Calculated properties

* t-hafnium oxide, -3% biaxial strain in the (001) plane: DFT (PBEsol) (remark: without LO-TO splitting) ω_max(Γ) 738 cm⁻¹; vs experiment: unstrained HfO2 (monoclinic, P21/c): highest zone-centre phonon 774 cm⁻¹ (highest Raman-active mode, Raman spectroscopy)
* CoFe4 [Fmmm], +2% uniaxial strain along [010], other dimensions held: DFT (PBE) mean NN distance 2.458 angstrom, shortest Co–neighbor distance in the first coordination shell 2.448 angstrom, longest Co bond length in the first coordination shell 2.493 angstrom
* Ti2Al3C4 [P63/mmc]: DFT-LDA DOS within ~0.4 eV of EF 0.166 states/eV per atom
* ZrCd3 [Pm-3m]: DFT-LDA DOS within ~0.2 eV of EF 0.765 states/eV per atom, mean magnitude of the group velocity on the Fermi surface 4.052 10⁵ m/s
* ordered PdGe0.25Si0.75 [Pm]: DFT (PBE) atomic volume 15 Å³/atom
* MnVC2 [P-6m2], -1% uniaxial strain along [0001]: MACE-MPA-0 (machine-learned potential) strain energy per atom 1.098 meV/atom, longitudinal stress in uniaxial tension (+) or compression (−) -4.042 GPa
* Y2AlBN4 [Cm]: r2SCAN meta-GGA orientationally averaged effective hole mass (harmonic average) 1.853 mₑ
* Ba5Mn3O10 [I4/mmm]: PBE+U atomic volume 16 Å³/atom
* germanium dioxide [P4_12_12], at 6 GPa: DFT-LDA computed smallest direct gap 3.303 eV; vs experiment: GeO2 (rutile, P42/mnm) at ambient pressure: band gap 4.68 eV (10 K, optical absorption)
* copper: DFT (PBEsol) (remark: doubtful) longitudinal sound speed in the polycrystalline material 5.246 km s⁻¹, transverse acoustic velocity vT in polycrystalline form 2.572 km s⁻¹, Debye temperature from elastic constants 384.0 K; vs experiment: longitudinal speed of sound 4600 m/s (293 K), transverse speed of sound 2.325 km/s (polycrystal, 295 K), Debye temperature 330 K (single crystal, from elastic constants, from literature single-crystal elastic constants)
* Mg2CdZnSe4 [P4/mmm], -0.75% biaxial strain in the (110) plane: DFT (PBEsol) computed bandgap 0.0 eV
* ordered Hf0.25Zr0.75 [P6_3/mmc], -0.8% biaxial strain in the (0001) plane: PET-OMAD-S (machine-learned potential) strain energy per atom 1.332 meV/atom, mean in-plane stress (negative in compression) -1.183 GPa
* CGe2O2 [I-4m2], -0.8% biaxial strain in the (001) plane: PBE+D3(BJ) εzz (z normal to the (001) plane) 1.211 %
* Pt3Se8Ti [C2/m], -2.4% biaxial strain in the (100) plane: rev-vdW-DF2 DOS within ~0.4 eV of EF 0.345 states/eV per atom, strain energy per atom 10.14 meV/atom, mean in-plane stress (negative in compression) -3.123 GPa
* Bi2ClEuO4 [P4/mmm], on the lattice of EuBi2O4Br: DFT (PBE) magnetization M 0.8 μ_B/atom
* SnMoS4 [P2/m], on the lattice of SnMoSe4: r2SCAN+rVV10 DOS within ~0.2 eV of EF 0.352 states/eV per atom
* germanium selenide, 2D sheet, -1% biaxial strain in its plane: DFT (PBEsol) strain energy per atom 2.301 meV/atom, mean in-plane stress (σxx + σyy)/2 (negative in compression) -0.799 N/m
* Cu3PSb [Pmm2]: PET-MAD-S 1.6 (machine-learned potential) (remark: doubtful: it relaxed to a cell whose proportions differ from the given one's by over 8%; without LO-TO splitting) ω_max(Γ) 379 cm⁻¹
* STe2Zn3 [P3m1]: Stillinger-Weber (force field) atomic volume 25 Å³/atom
* LaAlGe [I41md]: r2SCAN+SOC atomic volume 24 Å³/atom; vs experiment: volume 23.23 Å³/atom (diffraction)
* titanium dioxide-II, -1% biaxial strain in the (001) plane: HSEsol computed smallest direct gap 4.088 eV; vs experiment: unstrained TiO2 (anatase, I41/amd): smallest direct gap 3.5 eV
* C2MoTa [P4/mmm]: DFT (PBEsol) DOS within ~0.2 eV of EF 0.445 states/eV per atom, mean magnitude of the group velocity on the Fermi surface 7.100 10⁵ m/s, Hill shear modulus 200.3 GPa, VRH-averaged elastic modulus E 504.7 GPa, elastic stiffness c11 606.5 GPa, elastic stiffness c12 287.3 GPa
* Al5As2P2Sb [Imm2]: DFT-LDA atomic volume 22 Å³/atom
* HfN4NbTiV [P2/m]: DFT (PBEsol) magnetization M 0.0 μ_B/atom
* Co4NiPtRu2 [P2/m], -3% biaxial strain in the (010) plane: DFT (PBE) magnetization M 0.9 μ_B/atom
* Au4CdK2S4 [Ibam], +1.5% biaxial strain in the (010) plane, other dimensions held: DFT (PBE) CBM effective mass 0.55 mₑ
* CuPt [Pm-3m], at 12 GPa: DFT (PBE) atomic volume 13 Å³/atom
* AgZn2GaO4 [P2/m]: DFT (PBEsol) orientationally averaged effective hole mass (harmonic average) 0.595 mₑ
* C3Si7 [R3m]: PET-MAD-S 1.6 (machine-learned potential) bulk modulus K 131 GPa
* yttrium platinum antimonide [F-43m]: DFT (PBE) longitudinal sound speed in the polycrystalline material 4.165 km s⁻¹, transverse acoustic velocity vT in polycrystalline form 2.258 km s⁻¹, Debye temperature from elastic constants 259.6 K; vs experiment: longitudinal speed of sound 4.409 km/s (polycrystal, 92.4% dense, ultrasonic pulse echo), transverse speed of sound 2.512 km/s (polycrystal, 92.4% dense, ultrasonic pulse echo), Debye temperature 283 K (polycrystal, 92.4% dense, from elastic constants, from ultrasonic pulse-echo speeds of sound)
* P4Re3V [Pmm2]: PET-OMat-S (machine-learned potential) formation energy -0.4 eV atom⁻¹
* 3R-tungsten disulfide, -4.5% biaxial strain in the (0001) plane: PBE+D3(BJ) wavenumber of the lowest-lying optical phonon at the Brillouin zone centre (negative if imaginary) 302.3 cm⁻¹